DFT results

Calculations on hcp magnesium (at 3 GPa) with LDA (VWN) (remark: doubtful) yield a density of states within about 0.2 eV of the Fermi level of 0.360 states/eV per atom.
Calculations on BAl2PAs2 in Imm2 with GW (G₀W₀@PBE) yield a calculated smallest direct gap of 1.415 eV.
Calculations on cubic potassium tantalate with PBE0 yield a calculated smallest direct gap of 4.821 eV. In the lab, it shows a smallest direct gap of 4.35 eV (single crystal, spectroscopic ellipsometry).
With PBE, we obtain for WO3 in Imma a calculated smallest direct gap of 0.712 eV. Experiment gives WO3 (P21/c) a smallest direct gap of 3.5 eV (direct optical gap, photoelectrochemical).
Calculations on Mn3Fe4Ni in C2/m with RPBE (remark: doubtful) yield a density of states within about 0.2 eV of the Fermi level of 1.215 states/eV per atom, a spin polarisation near the Fermi level of 6.91 % and a largest spin moment on one atom of 2.351 μB.
Calculations on WAsI in P-6m2 (at 1 GPa) with PBE+D3(BJ) yield a density of states at the Fermi level of 0.782 states/eV per atom.
With PET-OMat-S (machine-learned potential), we obtain for NiFeO3 in R32 a volume of 10.2 Å³ per atom.
Calculations on KLuS2 (potassium lutetium sulfide) in R-3m (at 2 GPa) with HSE06@PBE yield a calculated band gap of 3.32 eV. In the lab, KLuS2 (R-3m) shows an optical gap of 4.03 eV (at room temperature, by photoluminescence excitation, on Eu-doped single-crystalline platelets).
Calculations on LaFeO3 (lanthanum ferrite) in R-3c (started as R-3c) with PBEsol yield a volume of 11.2 Å³ per atom. Measurements on LaFeO3 (Pnma) find a volume of 12.10 Å³/atom (50 K, diffraction).
With PET-OMat-S (machine-learned potential), we obtain for Mg3SeTe2 in Immm a volume of 24.7 Å³ per atom.
Calculations on KLaHfTiO6 in F-43m (at 4 GPa) with HSE03 yield a calculated band gap of 3.64 eV.
Calculations on LiGaSTe in Fmmm (at 1 GPa) with r2SCAN yield a volume of 20.5 Å³ per atom.
Calculations on YGaN2 in P-4m2 (+0.75% uniaxial strain along [001]) with HSE06@PBE yield a calculated smallest direct gap of 2.789 eV.
Calculations on W2MoO9 in P-3m1 with PBE (remark: doubtful: it includes the strain energy of another functional's geometry) yield an energy of formation of -2.02 eV per atom.
Calculations on Ba2PbHfO6 in P4/mmm with PBE yield a density of 8.075 g/cm³, a mean distance to the nearest neighbour of 2.286 Å, a lattice constant a of 6.032 Å, a lattice constant c of 4.275 Å and a mean distance from the Hf site to its 5 nearest neighbours of 2.095 Å.
Calculations on In3GaS4 in I-42m with PBE (remark: without LO-TO splitting) yield a top optical phonon of 341 cm⁻¹.
Calculations on In3Al2As5 in Cm with PBE (remark: doubtful: the gap is so narrow that the bands may be inverted) yield a hole mass (harmonic mean over directions) of 0.056 m_e.
Calculations on MgCdS2 in R-3m (-0.75% biaxial strain in the (0001) plane) with PBE yield a lattice constant a of 3.769 Å, a lattice constant c of 18.71 Å, a density of 4.347 g/cm³, a mean distance to the nearest neighbour of 2.652 Å, a shortest distance from Cd to its first shell of neighbours of 2.728 Å and a longest distance from Cd to its first shell of neighbours of 2.728 Å.
With HSE06, we obtain for a nanosheet of HfSTe (+1% biaxial strain in its plane) a calculated band gap of 0.33 eV.
Calculations on Ga5AlP4As2 in Cm with HSE06@PBE yield a calculated band gap of 2.10 eV.
With PBEsol, we obtain for Mg2SnZnO4 in I4mm (at 2 GPa) a mean electron mass of 0.31 electron masses.
Calculations on CoCuAl2 in Fm-3m (on the lattice of RhCuAl2) with LDA (VWN) yield a net moment of 0.00 μB per atom.
With r2SCAN, we obtain for B1 indium nitride a volume of 12.7 Å³ per atom. In experiments on InN (P63mc), the volume is 15.39 Å³/atom (diffraction).
Calculations on MgFe2O4 in I41/amd with HSE06 yield a largest spin moment on one atom of 4.216 μB. Measurements on MgFe2O4 (spinel, Fd-3m) find an ordered moment of 3.89 μB (for Fe, Fe3+ on tetrahedral A site, 14 mol% Mg on A sites, neutron diffraction).
With r2SCAN, we obtain for LiTiO3 in P4mm a volume of 11.6 Å³ per atom.
Calculations on MoC in F-43m with PBEsol yield a density of 7.169 g/cm³, a mean distance to the nearest neighbour of 2.010 Å, a lattice constant a of 4.642 Å and a mean distance from the Mo site to its 4 nearest neighbours of 2.010 Å. In the lab, MoC (phase not stated) shows a density of 8.88 g/cm³ (X-ray).
Calculations on Ca4BiAs in I4mm (at 0.5 GPa) with PET-OMAD-S (machine-learned potential) yield a volume of 28.8 Å³ per atom.
With PET-MAD-S 1.6 (machine-learned potential), we obtain for NbN in Fm-3m a volume of 10.8 Å³ per atom. In experiments on NbN (Fm-3m), the volume is 10.47 Å³/atom (diffraction).
Calculations on Ba2ZrTiO6 in Fm-3m (started as Fm-3m) with PBEsol yield a lattice constant a of 8.166 Å, a density of 6.217 g/cm³, a mean distance to the nearest neighbour of 2.176 Å and a shortest distance from Ti to another atom of 1.983 Å.
Calculations on TaNbO5 in C2/m (-1.2% uniaxial strain along [010]) with SevenNet-l3i5+D3(BJ) (machine-learned potential) yield a volume of 14.0 Å³ per atom.
With PBE+D3(BJ), we obtain for CdCl2 (cadmium chloride) in Ibam a mean electron mass of 0.43 electron masses.
Calculations on Fe7Ru in P-6m2 with SCAN yield a density of states within about 0.2 eV of the Fermi level of 1.052 states/eV per atom.